PBEsol+D3(BJ) run on Al₃As₂Sb [Pm, no. 6] finished: calculated maximum bandgap in the neighbourhood of the Fermi energy = 0.858 eV, calculated HOMO-LUMO gap = 0.858 eV
PBE0 run on In₃Al₃NP₅ [P3m1, no. 156] finished: calculated maximum bandgap in the neighbourhood of the Fermi energy = 0.938 eV, calculated HOMO-LUMO gap = 0.938 eV
HSE06 run on In₂GaAl₃N₆ [Pm, no. 6], B(Al) center (site 3 of 3), 1 out of 6 finished: calculated maximum bandgap in the neighbourhood of the Fermi energy = 2.663 eV, calculated HOMO-LUMO gap = 2.663 eV
DD-r2SCANH run on CaSnO₃ [Pnma, no. 62] finished: calculated maximum bandgap in the neighbourhood of the Fermi energy = 5.390 eV, calculated HOMO-LUMO gap = 5.390 eV; vs experiment: band gap = 4.4 eV (powder, diffuse reflectance)
PBEsol run on AgVF₆ [C2/m, no. 12], v(Ag)× center, simulation box of 32 atoms finished: calculated maximum bandgap in the neighbourhood of the Fermi energy = 1.279 eV, calculated HOMO-LUMO gap = 0.000 eV
r2SCAN run on Rb₂KNbO₄ [I4̄2m, no. 121], Ba(K) center, 1 out of 4 (remark: doubtful) finished: calculated maximum bandgap in the neighbourhood of the Fermi energy = 3.416 eV
r2SCAN run on AgSnInSe₃ [Cmcm, no. 63], Sb(Sn) center, 1 out of 6 finished: calculated maximum bandgap in the neighbourhood of the Fermi energy = 0.626 eV, calculated HOMO-LUMO gap = 0.000 eV
HSE06 run on In2Ga2S3Se3 [R3], Zn substituting for Ga (site 2 of 2), 25% Zn finished: calculated maximum bandgap in the neighbourhood of the Fermi energy = 0.224 eV, calculated HOMO-LUMO gap = 0.000 eV
HSE06 run on Ba₃SrTa₂O₉ [P3̄m1, no. 164] finished: calculated maximum bandgap in the neighbourhood of the Fermi energy = 4.968 eV, calculated HOMO-LUMO gap = 4.968 eV
HSE06 run on Rb₃AuBr₂ [I4/mmm, no. 139], Na(Rb) center (next to 4 Au and 2 Br), 1 out of 15 finished: calculated maximum bandgap in the neighbourhood of the Fermi energy = 3.238 eV, calculated HOMO-LUMO gap = 3.238 eV
HISS+SOC run on Na₂PdS₂ [Cmc2₁, no. 36] finished: calculated maximum bandgap in the neighbourhood of the Fermi energy = 2.593 eV, calculated HOMO-LUMO gap = 2.593 eV
HSE06 run on CdZn₃STe₃ [Pm, no. 6], V(S)× center (next to 2 Cd and 2 Zn), simulation box of 32 atoms finished: calculated maximum bandgap in the neighbourhood of the Fermi energy = 1.529 eV, calculated HOMO-LUMO gap = 1.529 eV